DFT results

When CsHf2(AsO4)3 in R-3c is calculated with evGW0, the calculated band-gap energy is 7.9 eV. We ran r²SCAN on SrGaH5 in Pnma and found that its mass density is 3.06 g/cc, its decomposition energy (negative if stable) is 24 meV atom⁻¹ and its energy of cohesion is 2.63 eV/atom. When V<sub>7</sub>HfSr<sub>32</sub>N<sub>32</sub> in P1, No. 1 is calculated with r²SCAN (remark: the magnetic order is undecided), the maximum local moment m<sub>max</sub> is 0.03 Bohr magnetons and the volume magnetization μ<sub>0M</sub> is 0.01 T. When Ba<sub>2</sub>P<sub>2</sub>S<sub>6</sub> in P2<sub>1</sub>/c, No. 14 is calculated with an optimally tuned hybrid with spin-orbit coupling, the calculated band-gap energy is 5.1 eV. When it is measured, the band gap is 4.3 eV (powder, 295 K, UV-vis diffuse reflectance).